Crystal  Symmetry  System  Method  Remark  Result  measured
Mg-Sc-Pd-Ni compound MgScPdNi  F-43m  -  PET-OMat-S (machine-learned potential)  -  mean atomic volume 16.1 Å³/atom  -
niobium vanadium boride (NbVB8)  C2/m  -  DFT-r2SCAN  -  mean atomic volume 8.5 Å³/atom  -
Cd2 K2 O1 Se2  C2/m  biaxial ε∥ = -3%, (010) plane  DFT-r2SCAN  -  elastic strain energy 8.177 meV atom⁻¹; average in-plane stress (tensile positive) -1.773 GPa  -
C3 F3 La2 O9 Y1  Amm2  -  r2SCAN+D3(BJ)-ATM  -  formation enthalpy -2.95 eV per atom  -
Ag2Zn2AlGaTe6  P1  -  DFT (LDA)  doubtful: the gap is so narrow that the bands may be inverted  electron band mass 0.07 mₑ  -
Ni-Au-Pd compound NiAu5Pd2  C222  -  vdW-DF-cx  -  density of states N(E) averaged over approximately EF ± 0.4 eV 0.880 states/eV per atom  -
beryllium mercury selenide (BeHg4Se5)  I-4  -  MS1  -  formation enthalpy -0.33 eV per atom  -
Co-Ag-Ni compound Co3Ag2Ni3  P3m1  -  DFT (LDA)  doubtful: it includes the strain energy of another functional's geometry  formation enthalpy 0.21 eV per atom  -
zirconium tin carbide (ZrSn2C3)  Imm2  -  DFT-PBEsol  -  bulk elastic modulus 137 GPa  -
VRuCo2  P4/mmm  -  HSE12s  -  mean atomic volume 11.3 Å³/atom  -
Ta-Mo-Zn-Pt compound TaMoZnPt  Pmmm  -  DFT (LDA)  -  density of states N(E) averaged over approximately EF ± 0.2 eV 0.741 states/eV per atom; average Fermi velocity 3.989 10⁵ m/s  -
Ba2SrMgS4  P2/m  -  DFT-r2SCAN  -  calculated direct gap Eg,dir 2.549 eV  -
cinnabar cadmium(II) telluride  P3_121  biaxial ε∥ = +2.4%, (10-10) plane  DFT-PBEsol  -  elastic strain energy 7.335 meV atom⁻¹; average in-plane stress (tensile positive) 1.578 GPa  -
cesium rubidium thallium chloride (Cs2RbTlCl4)  I4/mmm  under uniaxial strain of +2% in the [001] direction, other dimensions fixed  PET-OMAD-S (machine-learned potential)  without LO-TO splitting  highest phonon wavenumber at q = 0 (without LO–TO splitting) 129 cm⁻¹  -
Al2CS  P-4m2  +6.75% shear strain between [001] and [110]  DFT-HSE06  -  calculated direct gap Eg,dir 2.166 eV  -
ordered Hg0.6Zn0.4Te  I-4m2  -2.4% axial strain in the [001] direction  DFT-r2SCAN  -  elastic strain energy 1.665 meV atom⁻¹; σ (uniaxial, tension positive) -0.660 GPa  -
calcium magnesium antimonide (CaMg2Sb2)  P-3m1  -  DFT-r2SCAN  -  maximum zone-centre vibrational frequency of the computational cell 250.5 cm⁻¹  -
RbAcSeTe  R3m  -  DFT-r2SCAN  -  formation enthalpy -1.93 eV per atom  -
CaCo2Si2  I4/mmm  +2.4% biaxial strain in the (001) plane, other dimensions held  PET-MAD-S 1.6 (machine-learned potential)  -  lowest zone-center optical phonon frequency (negative if imaginary) 193.3 cm⁻¹  -
sodium rhodium oxide (NaRhO2)  Fd-3m  -  DFT-r2SCAN  -  average κL at 300 K 26.89 W/m·K; Tr(κL)/3 at 300 K with zero isotopic mass variance 26.90 W/m·K  -
gallium tin bismuth selenide (Ga4SnBi2Se)  I-42m  same cell size and shape as Ga4SnSb2Se  SevenNet-l3i5+D3(BJ) (machine-learned potential)  without LO-TO splitting  highest phonon wavenumber at q = 0 (without LO–TO splitting) 230 cm⁻¹  -
AgAu2Al  P63/mmc  -  DFT-HSE06  -  lowest zone-center optical phonon frequency (negative if imaginary) 48.73 cm⁻¹  -
dicopper tin trisulfide  Imm2  P = 6 GPa  BEEF-vdW  -  mean atomic volume 19.5 Å³/atom  Cu2SnS3 (Cc) at ambient pressure: volume 20.06 Å³/atom (293 K, diffraction)
boron(III) bromide  P6_3/m  P = 2 GPa  PBEsol+D3  -  lowest zone-center optical phonon frequency (negative if imaginary) 48.87 cm⁻¹  -